Simulation summary

Al6P5As [Pmm2] by DFT-LDA => me* 0.31 m_e
Sr2CaO3 (strontium calcium oxide) [P-3m1], +0.5% (0001) biaxial strain by rigid-ion Morse (force field) => energy relative to the unstrained structure 0.340 meV per atom, direction-averaged in-plane stress σip (positive for tension) 0.668 GPa
Zr3SnO (zirconium tin oxide) [Pm-3m] by AM05+SOC => DOS near EF (about ±0.2 eV) 1.420 states/eV per atom
CsKSe (cesium potassium selenide) [P4/nmm] by DFT (PBEsol) (remark: without LO-TO splitting) => top zone-centre optical mode 147 cm-1
Pb4MgS5 (lead magnesium sulfide) [R-3m], at p = 2 GPa by DFT-LDA => cell volume per atom 22.5 Å3/atom
ordered GaP0.25As0.75 [Pmm2] by r2SCAN meta-GGA => unit-cell edge length a 3.969 Å, lattice parameter b 7.938 Å, cell length c 5.609 Å, mass density 5.024 g cm⁻³, average nearest-neighbor distance 2.409 Å
LiCo2GaO4 (lithium cobalt gallium oxide) [I-42m] by HSE06 hybrid DFT (remark: not the ground state) => maximum local spin moment 2.596 μB
hexagonal ZnSe by r2SCAN meta-GGA => cell volume per atom 22.7 Å3/atom [measured: volume 22.39 Å³/atom (diffraction)]
SnHfSiGeO7 [P1], uniaxial ε_[001] = -3.6%, ε⊥ = 0 by DFT (PBEsol) => static dielectric constant ε0 18.6
TiSnS4 [P2221] by DFT-LDA (remark: doubtful: it includes the strain energy of another functional's geometry) => E_f -0.75 eV/atom
Ti3Ga intermetallic [I4/mmm] by r2SCAN meta-GGA => DOS near EF (about ±0.2 eV) 0.850 states/eV per atom, ⟨vF⟩ 2.696 10⁵ m/s, direction-averaged ωp 3.599 eV, ab-plane unscreened plasma frequency 4.106 eV, ⟨ρλ⟩ (orientational average) 12.40 10⁻¹⁶ Ω m², basal-plane ρλ 9.835 10⁻¹⁶ Ω m²
Na2CdSiSe4 [I-42m] by N12 => me* 0.20 m_e
Cu2NiSiO4 [P2/m], +1.6% uniaxial strain along [001], other dimensions held by PBE0 => net spin moment 0.25 μ_B/atom
Ga2AlN2P [P3m1] by MACE-MPA-0 (machine-learned potential) => cell volume per atom 14.0 Å3/atom
CoSi (cobalt silicide) [Pnma] by GFN1-xTB (tight binding) (remark: doubtful: it relaxed to a cell whose proportions differ from the given one's by over 8%) => cell volume per atom 12.6 Å3/atom
ordered Mg0.75Zn0.25Se [Cmmm] by r2SCAN meta-GGA (remark: doubtful) => mh* (harmonic average over directions) 0.589 m_e